According to r2SCAN+SOC, NbGe2 (niobium digermanide) (space group No. 70) has a volume of 16.3 Å³ per atom.
At the MACE-MPA-0 (machine-learned potential) level, AgPd (space group No. 156) shows a volume of 16.7 Å³ per atom.
According to r2SCAN meta-GGA, SiGe8C (space group No. 160) has a density of 5.057 g/cm³, a mean distance to the nearest neighbour of 2.303 Å, a lattice constant a of 3.864 Å, a lattice constant c of 47.33 Å and a mean distance from the Si site to its 4 nearest neighbours of 2.380 Å.
In experiments on unstrained PbCl2 (Pnma), the refractive index is 2.217 (293 K). According to HSE06+BSE, PbCl2 (lead(II) chloride) (space group No. 11) ((100) plane strained biaxially by +1%) has a binding energy of the lowest direct exciton of 0.592 eV and a refractive index at 589 nm with excitons of 2.370.
When Si3N4 (P63/m) at ambient pressure is measured, the thermal conductivity is 29 W/(m K) (ceramic, hot-pressed sintered body) and the thermal conductivity is 69 W/(m K) (in the basal plane, 300 K). When Si3N4 (β, P63/m) at ambient pressure is measured, the thermal conductivity is 180 W/(m K) (along c, individual grain in sintered ceramic, thermoreflectance microscopy). At the DFT (PBEsol) level, beta-silicon nitride (space group No. 176) (at 6 GPa) shows a lowest optical phonon at the zone centre (negative if imaginary) of 168.8 cm⁻¹, a mean lattice thermal conductivity at 300 K of 139.1 W/(m K), a lattice thermal conductivity across the c axis at 300 K of 91.42 W/(m K), a lattice thermal conductivity along the c axis at 300 K of 234.6 W/(m K) and a mean lattice thermal conductivity at 300 K with a single isotope of each element of 144.5 W/(m K).
At the r2SCAN meta-GGA level, RuRh3 (space group No. 194) shows a phonon-limited resistivity at 300 K of 13.7 μΩ cm.
At the r2SCAN meta-GGA level, Mg3ZnO4 (space group No. 25) (at 8 GPa) shows a computed band gap of 2.58 eV.
At the HSE06 hybrid DFT level, RuCu4 (space group No. 166) shows a density of states within about 0.2 eV of the Fermi level of 0.481 states/eV per atom.
At the AM05 level, V2Ru2Co3Pt (space group No. 69) (remark: doubtful: it includes the strain energy of another functional's geometry) shows an energy of mixing from VRuPt2 and VRuCo2 in the P4/mmm structure of 8.777 meV/atom.
According to r2SCAN meta-GGA, Sr3CaRh6Mg2 (space group R3m) has a volume of 19.7 Å³ per atom.
According to WC, Ti2AgZn (space group No. 139) has a density of states within about 0.2 eV of the Fermi level of 1.166 states/eV per atom and a mean Fermi velocity of 3.658 10⁵ m/s.
At the SevenNet-0 (machine-learned potential) level, MgCd2ZnS4 (space group No. 6) shows a formation energy of -0.86 eV per atom.
According to DFT (PBEsol), CuGeAsTe (space group R3m) (remark: metallic, and in good metals electrons carry most of the heat; the lattice part leaves out scattering by electrons, so may be too high) has an electronic thermal conductivity by Wiedemann Franz at 300 K (r2SCAN) of 15.00 W/(m K), a lowest optical phonon at the zone centre (negative if imaginary) of 45.36 cm⁻¹, a mean lattice thermal conductivity at 300 K of 11.19 W/(m K), a lattice thermal conductivity across the c axis at 300 K of 11.50 W/(m K), a lattice thermal conductivity along the c axis at 300 K of 10.59 W/(m K) and a mean lattice thermal conductivity at 300 K with a single isotope of each element of 11.52 W/(m K).
At the DFT (PBEsol) level, Ba2PdPtH8 (space group No. 12) shows a transverse speed of sound in a polycrystal of 1.526 km/s and an elastic Debye temperature of 213.5 K.
According to HSEsol, Sr2Pt2Si3Ge3 (space group C2) has a computed band gap of 0.00 eV.
At the HSE06 hybrid DFT level, Rb2TeBr4I2 (space group No. 12) (with the lattice vectors of K2TeBr4I2) shows a computed band gap of 2.15 eV.
At the MACE-MPA-0 (machine-learned potential) level, HfSc2Ru3 (space group No. 123) shows an elastic constant C44 of 48.56 GPa, a Poisson's ratio (Hill average) of 0.295, a longitudinal speed of sound in a polycrystal of 5.166 km/s, a transverse speed of sound in a polycrystal of 2.783 km/s and an elastic Debye temperature of 361.3 K.
At the HISS level, Ti2AlC MAX phase (space group P63/mmc) shows a volume of 13.5 Å³ per atom.
At the r2SCAN meta-GGA level, Nb2Ge3 (space group No. 139) shows a resistivity from phonons at 300 K (in the basal plane) of 71.16 μΩ cm, a resistivity from phonons at 300 K (along c) of 28.20 μΩ cm, an electron-phonon coupling constant λ of 0.619 and an electrons' mean free path at 300 K of 4.293 nm.
According to r2SCAN+SOC, CaBi (space group P63/mmc) (+1.6% biaxial strain in the (0001) plane) (remark: doubtful) has an energy relative to the unstrained cell of 4.383 meV/atom.
At the HSE06 hybrid DFT level, Sc2InGaN4 (space group P4mm) shows a formation energy of -0.98 eV per atom.
According to PBEsol+DMFT, Pt3Ni2Ag (space group No. 123) has a largest lasting moment of a d shell in the paramagnet of 0.355 μB, a largest instantaneous moment of a d shell of 1.066 μB and a mass enhancement of the quasiparticles of 1.547.
According to DFT (PBEsol), In4Bi (space group No. 164) has a formation energy of 0.02 eV per atom.
According to r2SCAN meta-GGA, BeZnHgTe3 (space group No. 9) has a formation energy of -0.39 eV per atom.